First-principles data

Cu3AlNi2O6 [C2/m] by PBEsol (remark: doubtful: it relaxed to a cell whose proportions differ from the given one's by over 8%) -> energy of formation -1.19 eV/atom
Mg2Cd2STe3 [Cm], under 1.5 GPa pressure by PBEsol -> volume 29.9 Å³/atom
CoNi2 [I4/mmm], under biaxial strain of -0.5% in the (001) plane by SevenNet-0 (machine-learned potential) -> volume 10.8 Å³/atom
Rh (rhodium) [P6_3/mmc], under biaxial strain of +1% in the (0001) plane by PBEsol -> density of states within about 0.2 eV of the Fermi level 1.494 states/eV per atom, mean Fermi velocity 4.072 10⁵ m/s, Drude plasma energy (mean over directions) 8.059 eV, Drude plasma energy (in the basal plane) 8.010 eV, Drude plasma energy (along c) 8.155 eV, resistivity times mean free path, ρλ (mean over directions) 4.012 10⁻¹⁶ Ω m²; vs experimental value: Rh (Fm-3m): product of resistivity and mean free path 4.5 10⁻¹⁶ Ω m² (film, by Fuchs' model, Fuchs-Sondheimer fit of resistivity against thickness); unstrained Rh (Fm-3m): plasma energy 4.16 eV (from infrared Drude fit, optical), plasma energy 5.19 eV (from infrared Drude fit, optical)
L12 CrPd3 [Pm-3m], -1.5% strain along [001], no Poisson relaxation by LDA -> computed band gap 0.00 eV
Hf2N2Se [P-3m1] by PBEsol -> static permittivity 23.6
Mo5CuAl2 [P-4m2] by PBEsol -> lowest optical phonon at the zone centre (negative if imaginary) 94.65 cm⁻¹, resistivity from phonons at 300 K (in the basal plane) 112.6 μΩ cm, resistivity from phonons at 300 K (along c) 110.2 μΩ cm, electron-phonon coupling constant λ 0.905, electrons' mean free path at 300 K 1.584 nm
CuIn4Sb [C2/m], on the lattice of AgIn4Sb by PBEsol -> density of states within about 0.2 eV of the Fermi level 0.450 states/eV per atom, Drude plasma energy (mean over directions) 7.515 eV, resistivity times mean free path, ρλ (mean over directions) 9.568 10⁻¹⁶ Ω m²
NbPtAl [F-43m] by r2SCAN -> lowest optical phonon at the zone centre (negative if imaginary) 213.0 cm⁻¹, mean lattice thermal conductivity at 300 K 31.94 W/(m K), mean lattice thermal conductivity at 300 K with a single isotope of each element 32.14 W/(m K)
GaAl2P2Sb [I-4m2], under 3 GPa pressure by r2SCAN -> lowest optical phonon at the zone centre (negative if imaginary) 83.22 cm⁻¹, mean lattice thermal conductivity at 300 K 31.12 W/(m K), lattice thermal conductivity across the c axis at 300 K 36.08 W/(m K), mean lattice thermal conductivity at 300 K with a single isotope of each element 32.06 W/(m K)
V2CoC [R3m] by LDA -> density of states within about 0.2 eV of the Fermi level 0.927 states/eV per atom, mean Fermi velocity 2.105 10⁵ m/s, spin polarisation near the Fermi level -6.65 %, largest spin moment on one atom 0.397 μB
AgBiOSe [P4/nmm] by r²SCAN+D3(BJ) -> lowest optical phonon at the zone centre (negative if imaginary) 35.03 cm⁻¹
Sr2AlO4 [I4/mmm] by SevenNet-0 (machine-learned potential) -> volume 13.3 Å³/atom
Ga2PSb [R3m] by PBEsol -> volume 24.2 Å³/atom
CsRb3Au2HCl [Pm] by LMBJ (remark: doubtful) -> hole mass (harmonic mean over directions) 1.753 m_e
Zr4GeSi [I422], under biaxial strain of -3% in the (100) plane by r2SCAN -> volume 18.9 Å³/atom
Mg2ZnO3 [Immm] by LDA -> computed smallest direct gap 3.887 eV
ScGaAl2N4 [Cmmm] by LDA -> volume 9.2 Å³/atom
CuCdAlSe3 [Cm] by PBEsol -> shear modulus (Hill average) 22.94 GPa, Young's modulus (Hill average) 61.50 GPa, Poisson's ratio (Hill average) 0.341, longitudinal speed of sound in a polycrystal 4.268 km/s, transverse speed of sound in a polycrystal 2.098 km/s
C54 titanium digermanide, under biaxial strain of +0.5% in the (001) plane by HSE03 -> computed band gap 0.00 eV; vs experimental value: unstrained TiGe2 (Fddd): band gap 0 eV (metallic, no gap)
Pd2Si3 [P6_3/mmc], -1.2% [0001] uniaxial strain by HSE06 -> computed band gap 0.00 eV
Nb2Ru [C2/m] by PBEsol -> computed band gap 0.00 eV
Ba3Mg2CdO6 [C2] by r2SCAN -> mean electron mass 0.47 m_e
Ga3PAs2 [I4/mmm] by r2SCAN -> computed band gap 0.00 eV